Relaxed structures from a DFT study of interstitial Ni in Bi2Se3 (R-3m)

They can include metastable forms and reference structures, such as a clean host or a free molecule. Learned potentials proposed many of the starting structures, and made any amorphous part.

A periodic cell (Bi20NiSe30, charge +2, atomic moments summing to 1.8 μB), relaxed in r2SCAN+rVV10 with forces of up to 0.11 eV/Å left:
51
Lattice="-10.3616 3.5894 0 -4.1447 -4.7858 -9.76 -6.217 -5.9823 9.76" pbc="T T T"
Bi -12.474 -2.419 -7.835
Bi -8.328 -2.344 -7.822
Se -10.372 -3.558 -6.273
Se -6.046 -3.478 -6.285
Se -12.586 0.107 -6.288
Se -14.479 -3.622 -6.246
Ni -4.145 -2.397 -4.886
Se -16.61 -4.769 -3.527
Se -12.446 -4.758 -3.506
Se -8.307 -4.781 -3.521
Se -6.058 -1.305 -3.481
Se -10.329 -1.243 -3.498
Se -14.478 -1.024 -3.494
Bi -18.671 -5.987 -1.975
Bi -10.398 -5.985 -1.966
Bi -14.541 -5.938 -1.969
Bi -6.264 -5.949 -2.006
Bi -12.367 -2.379 -1.95
Bi -8.281 -2.448 -1.913
Bi -10.314 1.148 -1.945
Bi -4.13 -2.39 -1.663
Se -12.484 -7.181 -0.087
Se -8.222 -7.131 -0.083
Se -10.355 -3.576 -0.075
Se -10.371 3.536 -0.058
Se -16.549 -7.22 0.007
Se -8.309 0.039 -0.013
Se -14.506 -3.604 0.067
Se -6.277 -3.638 0.075
Se -12.378 0.004 0.082
Se -4.126 0.051 0.051
Bi -10.368 -8.379 1.652
Bi -12.493 -4.801 1.943
Bi -16.578 -4.729 1.905
Bi -8.233 -4.82 1.998
Bi -14.465 -1.197 1.959
Bi -10.317 -1.241 1.961
Bi -6.192 -1.193 1.968
Bi -2.004 -1.222 1.968
Se -10.383 -6.157 3.486
Se -6.194 -5.987 3.517
Se -14.532 -5.937 3.492
Se -12.412 -2.42 3.498
Se -8.252 -2.413 3.521
Se -4.12 -2.357 3.501
Se -10.383 -3.559 6.241
Se -6.231 -3.626 6.249
Se -8.45 -7.29 6.278
Se -14.488 -3.621 6.265
Bi -12.388 -4.763 7.828
Bi -8.348 -4.761 7.784

A periodic cell (Bi20NiSe30, charge +4), relaxed in r2SCAN+rVV10:
51
Lattice="-10.3616 3.5894 0 -4.1447 -4.7858 -9.76 -6.217 -5.9823 9.76" pbc="T T T"
Bi -12.493 -2.405 -7.827
Bi -8.359 -2.322 -7.841
Se -10.379 -3.522 -6.282
Se -5.973 -3.387 -6.284
Se -12.651 0.184 -6.252
Se -14.467 -3.62 -6.248
Ni -4.148 -2.372 -4.894
Se -16.619 -4.737 -3.56
Se -8.323 -4.724 -3.554
Se -14.472 -0.909 -3.557
Se -12.442 -4.734 -3.533
Se -5.994 -1.346 -3.531
Se -10.316 -1.228 -3.509
Bi -6.302 -5.91 -2.089
Bi -18.69 -5.962 -2.016
Bi -10.416 -5.975 -1.999
Bi -14.551 -5.903 -2.003
Bi -12.343 -2.367 -1.992
Bi -8.283 -2.43 -1.916
Bi -10.283 1.16 -1.942
Bi -4.145 -2.378 -1.605
Se -10.364 -3.527 -0.172
Se -12.493 -7.182 -0.134
Se -8.174 -7.09 -0.131
Se -16.532 -7.241 -0.023
Se -8.326 0.098 -0.002
Se -6.327 -3.639 0.112
Se -12.369 0.045 0.109
Se -4.127 0.076 0.051
Se -14.496 -3.613 0.15
Bi -10.354 -8.352 1.577
Bi -16.58 -4.71 1.896
Bi -12.518 -4.779 1.972
Bi -14.44 -1.165 1.978
Bi -10.309 -1.234 1.977
Bi -6.172 -1.181 1.994
Bi -1.985 -1.216 1.971
Bi -8.191 -4.815 2.065
Se -10.394 -6.239 3.537
Se -6.174 -6.006 3.53
Se -14.547 -5.914 3.482
Se -12.415 -2.406 3.51
Se -8.241 -2.398 3.54
Se -4.102 -2.321 3.517
Se -6.249 -3.621 6.219
Se -10.392 -3.519 6.226
Se -8.53 -7.346 6.263
Se -14.48 -3.618 6.256
Bi -12.366 -4.734 7.805
Bi -8.368 -4.732 7.766
Se -16.585 -2.432 9.685

A periodic cell (Bi20NiSe30), relaxed in r2SCAN+rVV10 with forces of up to 0.13 eV/Å left:
51
Lattice="-10.3616 3.5894 0 -4.1447 -4.7858 -9.76 -6.217 -5.9823 9.76" pbc="T T T"
Bi -12.436 -2.422 -7.88
Bi -8.28 -2.394 -7.837
Se -14.49 -3.593 -6.296
Se -10.36 -3.589 -6.301
Se -6.212 -3.577 -6.273
Se -12.436 0.015 -6.151
Se -16.581 -4.801 -3.5
Se -12.439 -4.789 -3.49
Se -8.289 -4.789 -3.493
Se -14.513 -1.225 -3.496
Se -10.355 -1.223 -3.482
Se -6.232 -1.21 -3.484
Bi -4.172 -2.415 -1.954
Bi -10.35 1.198 -1.958
Bi -18.652 -5.974 -1.929
Bi -14.505 -5.984 -1.938
Bi -10.362 -5.986 -1.928
Bi -6.235 -5.993 -1.947
Bi -12.435 -2.405 -1.928
Bi -8.29 -2.402 -1.928
Se -16.584 -7.17 -0.004
Se -12.424 -7.198 -0.028
Se -8.288 -7.187 -0.04
Se -14.497 -3.604 0.024
Se -10.354 -3.603 -0.009
Se -6.198 -3.599 -0.024
Se -12.457 -0.014 0.024
Se -8.299 0.037 -0.002
Se -4.13 -0.007 -0.017
Bi -12.471 -4.787 1.863
Bi -14.484 -1.182 1.877
Bi -10.355 -1.227 1.932
Bi -6.201 -1.208 1.919
Bi -2.05 -1.183 1.92
Bi -10.319 -8.351 1.98
Bi -16.628 -4.765 2.001
Bi -8.28 -4.836 1.999
Se -14.494 -5.975 3.476
Se -12.436 -2.402 3.451
Se -8.269 -2.386 3.491
Se -4.131 -2.382 3.464
Se -10.371 -5.953 3.598
Se -6.196 -5.966 3.62
Ni -8.3 -7.142 3.758
Se -8.289 -7.185 6.2
Se -14.503 -3.62 6.278
Se -10.369 -3.582 6.268
Se -6.213 -3.59 6.259
Bi -12.424 -4.781 7.844
Bi -8.284 -4.766 7.808
Se -6.215 -5.974 9.749

A periodic cell (Bi20NiSe30, charge +1, atomic moments summing to 0.9 μB), relaxed in r2SCAN+rVV10 with forces of up to 0.12 eV/Å left:
51
Lattice="-10.3616 3.5894 0 -4.1447 -4.7858 -9.76 -6.217 -5.9823 9.76" pbc="T T T"
Bi -12.436 -2.434 -7.871
Bi -8.296 -2.411 -7.834
Se -14.491 -3.588 -6.282
Se -10.364 -3.593 -6.285
Se -6.223 -3.587 -6.267
Se -12.438 0.039 -6.24
Se -16.592 -4.807 -3.502
Se -12.438 -4.789 -3.49
Se -8.288 -4.808 -3.5
Se -14.522 -1.23 -3.492
Se -10.357 -1.211 -3.495
Se -6.235 -1.215 -3.494
Bi -14.519 -5.978 -1.961
Bi -6.245 -5.996 -1.953
Bi -18.655 -5.972 -1.915
Bi -10.364 -5.975 -1.926
Bi -12.433 -2.394 -1.942
Bi -8.303 -2.41 -1.943
Bi -4.223 -2.429 -1.936
Bi -10.273 1.175 -1.949
Se -16.582 -7.188 -0.005
Se -12.436 -7.184 -0.015
Se -8.289 -7.181 0.01
Se -14.486 -3.603 0.022
Se -10.348 -3.594 0
Se -6.2 -3.596 -0.023
Se -12.465 -0.02 0.033
Se -8.293 0.014 -0.014
Se -4.14 -0.013 -0.019
Se -0.007 -0.005 -0.002
Bi -10.402 -8.398 1.904
Bi -16.554 -4.813 1.922
Bi -12.497 -4.754 1.859
Bi -10.347 -1.212 1.938
Bi -6.182 -1.199 1.93
Bi -2.052 -1.189 1.936
Bi -14.432 -1.147 1.864
Bi -8.288 -4.75 1.961
Se -14.484 -5.984 3.472
Se -10.356 -5.985 3.517
Se -6.221 -6.019 3.54
Se -12.434 -2.389 3.461
Se -8.268 -2.369 3.501
Se -4.132 -2.383 3.481
Ni -8.297 -7.116 3.979
Se -10.364 -3.582 6.248
Se -8.28 -7.186 6.309
Se -14.495 -3.611 6.276
Se -6.212 -3.588 6.266
Bi -12.398 -4.791 7.833
Bi -8.287 -4.717 7.818

A periodic cell (Bi20NiSe30, charge +3, atomic moments summing to 1.1 μB), relaxed in r2SCAN+rVV10 with forces of up to 0.15 eV/Å left:
51
Lattice="-10.3616 3.5894 0 -4.1447 -4.7858 -9.76 -6.217 -5.9823 9.76" pbc="T T T"
Bi -12.484 -2.404 -7.834
Bi -8.331 -2.327 -7.818
Se -10.385 -3.538 -6.272
Se -6.091 -3.471 -6.311
Se -12.595 0.107 -6.321
Se -14.485 -3.614 -6.248
Ni -4.139 -2.397 -4.883
Se -16.608 -4.753 -3.545
Se -12.449 -4.758 -3.526
Se -8.299 -4.782 -3.526
Se -10.33 -1.254 -3.496
Se -14.487 -1.059 -3.47
Se -6.045 -1.303 -3.449
Bi -18.663 -5.985 -2.006
Bi -10.396 -5.963 -1.988
Bi -14.542 -5.933 -1.987
Bi -6.245 -5.938 -1.993
Bi -12.378 -2.38 -1.963
Bi -10.311 1.13 -1.952
Bi -8.268 -2.458 -1.915
Bi -4.127 -2.396 -1.643
Se -12.494 -7.182 -0.108
Se -8.245 -7.155 -0.088
Se -10.34 -3.577 -0.064
Se -16.561 -7.218 -0.024
Se -8.3 0.037 0.017
Se -14.517 -3.603 0.056
Se -6.254 -3.613 0.081
Se -12.366 0.002 0.101
Se -4.129 0.036 0.063
Bi -10.372 -8.374 1.636
Bi -16.587 -4.72 1.905
Bi -12.48 -4.799 1.954
Bi -8.251 -4.833 1.988
Bi -14.467 -1.218 1.98
Bi -10.318 -1.245 1.98
Bi -6.2 -1.196 1.998
Bi -2.02 -1.207 1.976
Se -10.372 -6.122 3.465
Se -6.2 -5.99 3.521
Se -14.528 -5.926 3.488
Se -12.412 -2.42 3.518
Se -8.254 -2.428 3.538
Se -4.118 -2.362 3.518
Se -10.377 -3.565 6.242
Se -6.237 -3.622 6.233
Se -8.408 -7.298 6.304
Se -14.475 -3.641 6.263
Bi -12.379 -4.775 7.829
Bi -8.336 -4.773 7.777
Se -16.588 -2.431 9.69

A periodic cell (Bi20NiSe30, charge +2, atomic moments summing to 1.8 μB), relaxed in r2SCAN+rVV10 with forces of up to 0.22 eV/Å left:
51
Lattice="-10.3616 3.5894 0 -4.1447 -4.7858 -9.76 -6.217 -5.9823 9.76" pbc="T T T"
Bi -8.224 -2.413 -7.753
Bi -12.401 -2.385 -7.742
Se -14.466 -3.603 -6.203
Se -6.189 -3.616 -6.211
Se -10.342 -3.548 -6.216
Se -12.441 0.039 -6.238
Se -16.602 -4.75 -3.479
Se -12.451 -4.817 -3.47
Se -8.326 -4.762 -3.483
Se -14.521 -1.165 -3.465
Se -10.382 -1.194 -3.476
Se -6.199 -1.053 -3.414
Bi -8.325 -2.357 -1.957
Bi -18.604 -5.953 -1.895
Bi -14.569 -5.955 -1.943
Bi -10.38 -5.988 -1.938
Bi -6.254 -5.939 -1.933
Bi -12.475 -2.399 -1.934
Bi -4.111 -2.38 -1.906
Bi -10.366 1.128 -1.872
Se -14.559 -3.587 -0.055
Se -10.396 -10.717 0.026
Se -12.45 -7.224 -0.016
Se -8.264 -7.213 0.036
Se -10.305 -3.55 -0.036
Se -12.404 0.017 -0.031
Se -16.563 -7.125 0.091
Se -6.221 -3.595 0.106
Se -8.352 -0.039 0.122
Se -4.094 0.014 0.131
Bi -12.443 -4.787 1.671
Bi -10.402 -8.39 1.968
Bi -16.61 -4.73 1.983
Bi -8.314 -4.736 1.96
Bi -14.577 -1.211 1.979
Bi -10.3 -1.219 2.024
Bi -6.177 -1.19 2.006
Bi -2.034 -1.242 2.008
Se -14.355 -5.862 3.5
Se -10.511 -5.864 3.498
Se -6.245 -5.929 3.534
Se -12.458 -2.532 3.495
Se -4.134 -2.422 3.536
Se -8.263 -2.397 3.551
Ni -12.455 -4.647 4.886
Se -8.266 -7.229 6.314
Se -14.344 -3.682 6.331
Se -10.534 -3.692 6.329
Se -6.204 -3.624 6.312
Bi -8.233 -4.845 7.861
Bi -12.427 -4.781 8.146

A periodic cell (Bi20NiSe30, charge +2, atomic moments summing to 1.7 μB), relaxed in r2SCAN+rVV10 with forces of up to 0.17 eV/Å left:
51
Lattice="-10.3616 3.5894 0 -4.1447 -4.7858 -9.76 -6.217 -5.9823 9.76" pbc="T T T"
Bi -8.261 -2.476 -7.86
Bi -12.402 -2.379 -7.831
Se -10.337 -3.573 -6.266
Se -12.411 0.055 -6.273
Se -14.461 -3.552 -6.242
Se -6.197 -3.556 -6.23
Ni -8.218 -0.074 -4.116
Se -16.585 -4.772 -3.488
Se -12.445 -4.764 -3.503
Se -8.302 -4.761 -3.502
Se -14.479 -1.165 -3.479
Se -6.198 -1.179 -3.52
Se -10.283 -1.075 -3.507
Bi -10.394 -5.937 -1.962
Bi -6.218 -5.934 -1.972
Bi -14.512 -5.971 -1.942
Bi -18.642 -5.856 -1.873
Bi -12.52 -2.433 -1.869
Bi -8.271 -2.415 -1.885
Bi -4.039 -2.419 -1.856
Bi -10.376 1.273 -1.81
Se -8.28 -7.208 -0.057
Se -14.436 -3.523 -0.06
Se -10.34 -10.718 0.027
Se -16.554 -7.151 -0.006
Se -12.418 -7.136 0.02
Se -10.35 -3.55 -0.001
Se -6.21 -3.582 -0.005
Se -12.452 0.031 0.002
Se -8.257 0.015 0.024
Se -4.115 0.012 0.021
Bi -16.687 -4.724 1.916
Bi -12.312 -4.71 1.903
Bi -6.182 -1.182 1.95
Bi -10.393 -8.341 1.951
Bi -8.257 -4.719 1.963
Bi -14.488 -1.179 1.972
Bi -10.317 -1.16 1.972
Bi -2.033 -1.183 1.997
Se -14.5 -5.935 3.325
Se -6.224 -5.958 3.498
Se -10.327 -5.927 3.496
Se -8.273 -2.368 3.517
Se -4.115 -2.373 3.515
Se -12.401 -2.344 3.503
Se -8.265 -7.163 6.322
Se -14.506 -3.721 6.256
Se -10.35 -3.577 6.279
Se -6.199 -3.557 6.274
Bi -8.264 -4.731 7.838
Bi -12.372 -4.72 7.919

A periodic cell (Bi20NiSe30, charge +1, atomic moments summing to 0.9 μB), relaxed in r2SCAN+rVV10 with forces of up to 0.15 eV/Å left:
51
Lattice="-10.3616 3.5894 0 -4.1447 -4.7858 -9.76 -6.217 -5.9823 9.76" pbc="T T T"
Bi -12.481 -2.415 -7.828
Bi -8.292 -2.411 -7.808
Se -14.555 -3.604 -6.28
Se -10.386 -3.585 -6.279
Se -6.255 -3.593 -6.269
Se -12.469 -0.02 -6.279
Se -12.473 -4.888 -3.508
Se -16.631 -4.801 -3.467
Se -8.33 -4.806 -3.501
Se -14.543 -1.217 -3.496
Se -10.416 -1.222 -3.501
Se -6.27 -1.229 -3.493
Bi -8.352 -2.424 -1.95
Bi -10.425 1.191 -1.956
Bi -18.617 -6.05 -1.851
Bi -14.574 -5.968 -1.901
Bi -10.351 -5.985 -1.895
Bi -6.251 -5.981 -1.939
Bi -12.467 -2.398 -1.936
Bi -4.213 -2.417 -1.945
Se -8.296 0.008 -0.051
Se -16.649 -7.187 -0.026
Se -12.472 -7.209 -0.018
Se -8.317 -7.207 0.004
Se -14.543 -3.592 -0.007
Se -10.395 -3.601 -0.015
Se -6.261 -3.589 0.001
Se -12.465 -0.028 0
Se -4.2 -0.01 0.006
Se -0.057 -0.012 -0.021
Bi -10.401 -8.408 1.917
Bi -8.327 -4.877 1.913
Bi -12.466 -4.824 1.899
Bi -14.583 -1.208 1.914
Bi -10.493 -1.209 1.931
Bi -6.173 -1.181 1.914
Bi -2.094 -1.213 1.914
Bi -16.597 -4.812 1.959
Se -8.338 -2.437 3.426
Se -14.519 -5.982 3.496
Se -10.402 -5.997 3.475
Se -6.254 -6 3.5
Se -12.487 -2.389 3.469
Se -4.162 -2.39 3.475
Ni -8.304 -2.638 5.75
Se -8.355 -7.224 6.229
Se -6.197 -3.56 6.209
Se -10.449 -3.511 6.193
Se -14.543 -3.618 6.291
Bi -8.335 -4.813 7.714
Bi -12.553 -4.871 7.89

A periodic cell (Bi20NiSe30, charge +1, atomic moments summing to 1 μB), relaxed in r2SCAN+rVV10 with forces of up to 0.13 eV/Å left:
51
Lattice="-10.3616 3.5894 0 -4.1447 -4.7858 -9.76 -6.217 -5.9823 9.76" pbc="T T T"
Bi -12.438 -2.401 -7.838
Bi -8.306 -2.364 -7.811
Se -14.485 -3.597 -6.252
Se -10.363 -3.571 -6.268
Se -6.065 -3.491 -6.256
Se -12.558 0.073 -6.284
Ni -4.144 -2.396 -4.884
Se -16.601 -4.776 -3.516
Se -12.444 -4.76 -3.493
Se -8.295 -4.794 -3.521
Se -6.085 -1.27 -3.484
Se -10.341 -1.228 -3.505
Se -14.484 -1.037 -3.519
Bi -18.662 -5.985 -1.956
Bi -14.531 -5.956 -1.961
Bi -10.382 -5.974 -1.953
Bi -6.248 -5.948 -1.998
Bi -10.339 1.163 -1.958
Bi -12.385 -2.369 -1.933
Bi -8.269 -2.404 -1.934
Bi -4.138 -2.382 -1.725
Se -12.471 -7.183 -0.067
Se -8.229 -7.135 -0.066
Se -16.561 -7.206 0.023
Se -14.489 -3.612 0.038
Se -10.369 -3.568 -0.046
Se -8.298 0.027 -0.028
Se -4.129 0.038 0.037
Se -10.368 3.549 -0.045
Se -6.27 -3.633 0.059
Se -12.391 0.004 0.06
Bi -10.36 -8.388 1.717
Bi -16.593 -4.774 1.926
Bi -12.472 -4.811 1.925
Bi -14.477 -1.207 1.947
Bi -6.197 -1.192 1.949
Bi -8.251 -4.824 1.991
Bi -10.331 -1.224 1.953
Bi -2.015 -1.203 1.973
Se -10.377 -6.145 3.512
Se -14.519 -5.953 3.493
Se -6.203 -5.974 3.514
Se -12.415 -2.421 3.487
Se -8.259 -2.404 3.506
Se -4.126 -2.37 3.488
Se -8.432 -7.278 6.249
Se -10.376 -3.582 6.243
Se -14.497 -3.609 6.265
Se -6.228 -3.613 6.265
Bi -12.419 -4.778 7.832
Bi -8.341 -4.781 7.779

A periodic cell (Bi20NiSe30), relaxed in r2SCAN+rVV10:
51
Lattice="-10.3616 3.5894 0 -4.1447 -4.7858 -9.76 -6.217 -5.9823 9.76" pbc="T T T"
Bi -12.414 -2.419 -7.825
Bi -8.26 -2.395 -7.825
Se -10.338 -3.596 -6.284
Se -6.187 -3.606 -6.279
Se -12.42 -0.011 -6.281
Se -14.471 -3.596 -6.235
Se -16.578 -4.798 -3.489
Se -12.419 -4.804 -3.49
Se -8.287 -4.817 -3.499
Se -14.501 -1.212 -3.491
Se -10.352 -1.207 -3.492
Se -6.216 -1.226 -3.495
Bi -8.304 -2.4 -1.956
Bi -18.622 -5.993 -1.893
Bi -14.494 -5.977 -1.943
Bi -10.352 -5.976 -1.914
Bi -6.212 -5.993 -1.946
Bi -12.424 -2.401 -1.925
Bi -4.125 -2.418 -1.921
Bi -10.356 1.188 -1.909
Se -10.357 -10.751 0.015
Se -16.549 -7.207 -0.002
Se -12.421 -7.183 0.006
Se -8.282 -7.18 0.008
Se -14.489 -3.614 -0.023
Se -10.352 -3.599 -0.035
Se -6.188 -3.616 0.023
Se -12.429 -0.025 -0.008
Se -8.251 -0.021 -0.023
Se -4.157 -0.036 0.034
Bi -10.352 -8.396 1.921
Bi -16.568 -4.805 1.926
Bi -14.538 -1.198 1.853
Bi -6.168 -1.182 1.869
Bi -2.041 -1.246 1.95
Bi -12.411 -4.769 1.955
Bi -8.312 -4.764 1.986
Bi -10.343 -1.289 2.061
Se -14.488 -5.985 3.487
Se -6.202 -5.993 3.467
Se -4.134 -2.416 3.459
Se -10.361 -5.92 3.579
Se -12.491 -2.427 3.617
Se -8.188 -2.433 3.646
Ni -10.337 -3.376 3.778
Se -10.342 -3.596 6.223
Se -8.266 -7.203 6.284
Se -14.52 -3.617 6.298
Se -6.192 -3.637 6.297
Bi -12.461 -4.829 7.83
Bi -8.259 -4.786 7.81

A periodic cell (Bi20NiSe30), relaxed in r2SCAN+rVV10 with forces of up to 0.10 eV/Å left:
51
Lattice="-10.3616 3.5894 0 -4.1447 -4.7858 -9.76 -6.217 -5.9823 9.76" pbc="T T T"
Bi -8.298 -2.364 -7.8
Bi -12.398 -2.344 -7.811
Se -14.549 -3.57 -6.284
Se -6.25 -3.577 -6.265
Se -10.375 -3.536 -6.264
Se -12.418 0.065 -6.282
Ni -15.156 -3.261 -4.021
Se -16.577 -5.008 -3.679
Se -14.377 -1.152 -3.62
Se -12.472 -4.787 -3.502
Se -8.344 -4.764 -3.527
Se -10.355 -1.193 -3.476
Se -6.231 -1.188 -3.477
Bi -6.205 -5.97 -2.075
Bi -14.551 -5.975 -1.974
Bi -10.378 -5.958 -1.953
Bi -18.721 -5.969 -1.865
Bi -12.457 -2.368 -1.936
Bi -8.305 -2.386 -1.926
Bi -4.191 -2.322 -1.852
Bi -10.401 1.203 -1.927
Se -10.343 -10.729 -0.033
Se -16.608 -7.173 0.011
Se -12.45 -7.196 -0.018
Se -8.308 -7.178 0.031
Se -14.519 -3.563 -0.02
Se -10.361 -3.582 0.003
Se -6.232 -3.546 0.046
Se -12.449 0 0.005
Se -8.311 0.013 0.014
Se -4.172 -0.029 -0.035
Bi -10.365 -8.345 1.91
Bi -16.59 -4.752 1.905
Bi -12.46 -4.796 1.882
Bi -8.303 -4.783 1.936
Bi -14.532 -1.208 1.91
Bi -10.384 -1.238 1.919
Bi -6.255 -1.206 1.927
Bi -2.127 -1.174 1.947
Se -14.5 -5.975 3.481
Se -10.379 -5.961 3.473
Se -6.225 -5.969 3.491
Se -12.455 -2.432 3.458
Se -8.307 -2.382 3.497
Se -4.146 -2.372 3.484
Se -8.335 -7.185 6.296
Se -14.552 -3.573 6.287
Se -10.381 -3.607 6.275
Se -6.235 -3.586 6.275
Bi -12.49 -4.761 7.823
Bi -8.31 -4.763 7.821

A periodic cell (Bi20NiSe30, charge +2, atomic moments summing to 1.7 μB), relaxed in r2SCAN+rVV10 with forces of up to 0.17 eV/Å left:
51
Lattice="-10.3616 3.5894 0 -4.1447 -4.7858 -9.76 -6.217 -5.9823 9.76" pbc="T T T"
Bi -12.4 -2.429 -7.805
Bi -8.278 -2.384 -7.827
Se -14.496 -3.6 -6.261
Se -10.342 -3.591 -6.269
Se -6.204 -3.584 -6.282
Se -12.448 -0.013 -6.29
Se -16.591 -4.795 -3.53
Se -12.459 -4.778 -3.502
Se -8.331 -4.798 -3.531
Se -14.529 -1.196 -3.528
Se -10.373 -1.198 -3.525
Se -6.24 -1.221 -3.509
Bi -18.613 -5.992 -1.956
Bi -6.247 -5.971 -2.005
Bi -12.471 -2.384 -1.953
Bi -8.331 -2.406 -1.988
Bi -4.157 -2.394 -1.974
Bi -10.39 1.153 -1.975
Bi -10.389 -5.972 -1.945
Bi -14.525 -5.886 -1.907
Se -16.591 -7.198 -0.02
Se -12.45 -7.191 -0.007
Se -8.308 -7.202 -0.033
Se -14.538 -3.57 -0.033
Se -10.386 -3.579 -0.035
Se -6.189 -3.6 -0.001
Se -12.437 0.009 0.004
Se -8.295 -0.017 -0.014
Se -4.194 -0.038 0.037
Se -10.363 -10.707 0.056
Bi -12.495 -4.836 1.823
Bi -8.278 -4.846 1.816
Bi -14.622 -1.15 1.846
Bi -6.122 -1.132 1.85
Bi -10.369 -8.485 1.866
Bi -16.6 -4.821 1.911
Bi -10.387 -1.167 1.891
Bi -2.065 -1.23 1.967
Se -6.244 -5.979 3.436
Se -14.511 -5.973 3.47
Se -10.379 -5.783 3.517
Se -8.311 -2.478 3.502
Se -12.445 -2.427 3.501
Se -4.17 -2.398 3.469
Ni -10.373 -3.435 4.119
Se -8.28 -7.182 6.253
Se -14.539 -3.622 6.257
Se -6.225 -3.622 6.263
Se -10.371 -3.616 6.429
Bi -8.178 -4.818 7.833
Bi -12.56 -4.846 7.86

A periodic cell (Bi20NiSe30, charge +2, atomic moments summing to 1.7 μB), relaxed in r2SCAN+rVV10 with forces of up to 0.11 eV/Å left:
51
Lattice="-10.3616 3.5894 0 -4.1447 -4.7858 -9.76 -6.217 -5.9823 9.76" pbc="T T T"
Bi -8.316 -2.53 -7.888
Bi -12.448 -2.426 -7.844
Se -14.51 -3.594 -6.26
Se -10.382 -3.617 -6.28
Se -6.249 -3.605 -6.256
Se -12.45 0.008 -6.287
Ni -8.213 -0.064 -4.17
Se -16.638 -4.82 -3.508
Se -12.493 -4.813 -3.525
Se -8.347 -4.805 -3.513
Se -6.261 -1.255 -3.537
Se -14.526 -1.219 -3.498
Se -10.281 -1.124 -3.524
Bi -14.565 -6.02 -1.967
Bi -10.444 -5.985 -1.979
Bi -6.273 -5.984 -1.989
Bi -18.7 -5.895 -1.894
Bi -12.558 -2.48 -1.903
Bi -8.32 -2.465 -1.88
Bi -4.086 -2.472 -1.873
Bi -10.422 1.21 -1.82
Se -8.335 -7.243 -0.072
Se -14.468 -3.572 -0.087
Se -16.604 -7.203 -0.034
Se -12.467 -7.19 -0.003
Se -10.395 -3.603 -0.011
Se -6.247 -3.637 -0.009
Se -12.5 -0.024 -0.021
Se -8.303 -0.034 0.013
Se -4.168 -0.044 0.003
Se -0.028 0.001 0.007
Bi -10.44 -8.392 1.929
Bi -16.743 -4.769 1.886
Bi -12.36 -4.762 1.88
Bi -6.227 -1.234 1.94
Bi -8.305 -4.777 1.952
Bi -14.533 -1.231 1.962
Bi -10.36 -1.206 1.964
Bi -2.085 -1.232 1.973
Se -14.559 -5.987 3.287
Se -10.377 -5.981 3.481
Se -6.266 -6.017 3.483
Se -12.442 -2.402 3.489
Se -8.321 -2.418 3.504
Se -4.159 -2.422 3.503
Se -14.558 -3.736 6.246
Se -8.309 -7.224 6.305
Se -10.402 -3.632 6.257
Se -6.258 -3.609 6.258
Bi -8.32 -4.791 7.821
Bi -12.422 -4.771 7.891

A periodic cell (Bi20NiSe30, charge +1, atomic moments summing to 0.9 μB), relaxed in r2SCAN+rVV10 with forces of up to 0.15 eV/Å left:
51
Lattice="-10.3616 3.5894 0 -4.1447 -4.7858 -9.76 -6.217 -5.9823 9.76" pbc="T T T"
Bi -12.415 -2.364 -7.81
Bi -8.295 -2.387 -7.816
Se -14.497 -3.558 -6.268
Se -10.353 -3.566 -6.257
Se -6.22 -3.57 -6.266
Se -12.439 0.019 -6.267
Se -16.586 -4.773 -3.477
Se -12.466 -4.787 -3.498
Se -8.302 -4.768 -3.49
Se -14.509 -1.194 -3.49
Se -10.377 -1.201 -3.488
Se -6.213 -1.187 -3.482
Bi -10.385 -5.957 -1.966
Bi -12.471 -2.375 -1.957
Bi -18.656 -5.891 -1.905
Bi -14.52 -5.948 -1.904
Bi -6.225 -5.949 -1.925
Bi -8.288 -2.375 -1.936
Bi -4.165 -2.376 -1.913
Bi -10.458 1.176 -1.913
Se -16.59 -7.177 0.007
Se -12.445 -7.178 0.004
Se -8.309 -7.145 -0.007
Se -14.514 -3.56 0.008
Se -10.335 -3.584 0.027
Se -6.206 -3.582 0.021
Se -12.428 0.005 -0.003
Se -8.324 -0.01 0.043
Se -4.157 0.023 0.001
Se -0.004 -0.003 0.002
Bi -10.372 -8.374 1.931
Bi -16.637 -4.788 1.877
Bi -12.406 -4.801 1.904
Bi -8.371 -4.712 1.853
Bi -2.053 -1.179 1.944
Bi -10.285 -1.109 1.864
Bi -14.512 -1.167 2.039
Bi -6.196 -1.188 1.954
Se -10.354 -5.97 3.47
Se -6.271 -6.032 3.538
Se -14.521 -5.873 3.503
Se -8.296 -2.361 3.47
Se -4.13 -2.352 3.532
Se -12.371 -2.47 3.56
Ni -14.496 -3.311 4.035
Se -8.321 -7.182 6.286
Se -10.351 -3.599 6.288
Se -6.225 -3.578 6.261
Se -14.512 -3.549 6.348
Bi -12.343 -4.777 7.829
Bi -8.259 -4.774 7.847

A periodic cell (Bi20NiSe30, charge +1, atomic moments summing to 1 μB), relaxed in r2SCAN+rVV10 with forces of up to 0.15 eV/Å left:
51
Lattice="-10.3616 3.5894 0 -4.1447 -4.7858 -9.76 -6.217 -5.9823 9.76" pbc="T T T"
Bi -12.446 -2.375 -7.873
Bi -8.316 -2.334 -7.841
Se -14.49 -3.576 -6.284
Se -10.37 -3.544 -6.302
Se -6.058 -3.463 -6.28
Se -12.552 0.093 -6.318
Ni -4.123 -2.434 -4.902
Se -8.303 -4.768 -3.553
Se -14.486 -1.02 -3.55
Se -16.61 -4.75 -3.545
Se -12.452 -4.734 -3.526
Se -10.346 -1.199 -3.534
Se -6.1 -1.24 -3.51
Bi -18.672 -5.963 -1.99
Bi -14.538 -5.926 -1.99
Bi -10.387 -5.948 -1.987
Bi -6.255 -5.921 -2.022
Bi -8.273 -2.378 -1.967
Bi -12.393 -2.346 -1.965
Bi -10.35 1.193 -1.992
Bi -4.147 -2.357 -1.758
Se -12.473 -7.166 -0.101
Se -8.233 -7.105 -0.1
Se -10.377 -3.546 -0.078
Se -8.309 0.052 -0.065
Se -16.56 -7.182 0.002
Se -14.5 -3.58 -0.002
Se -6.273 -3.603 0.025
Se -12.394 0.037 0.028
Se -4.133 0.066 0.001
Bi -10.366 -8.367 1.692
Bi -12.471 -4.782 1.897
Bi -16.592 -4.745 1.89
Bi -14.488 -1.18 1.91
Bi -10.335 -1.199 1.92
Bi -6.2 -1.169 1.919
Bi -2.016 -1.179 1.94
Bi -8.262 -4.793 1.952
Se -10.38 -6.104 3.468
Se -14.524 -5.925 3.461
Se -6.212 -5.946 3.478
Se -12.422 -2.394 3.453
Se -8.264 -2.372 3.475
Se -4.131 -2.346 3.456
Se -8.448 -7.259 6.207
Se -14.504 -3.581 6.229
Se -10.38 -3.553 6.215
Se -6.229 -3.589 6.233
Bi -12.43 -4.752 7.8
Bi -8.347 -4.754 7.75
Se -6.229 -5.993 9.687
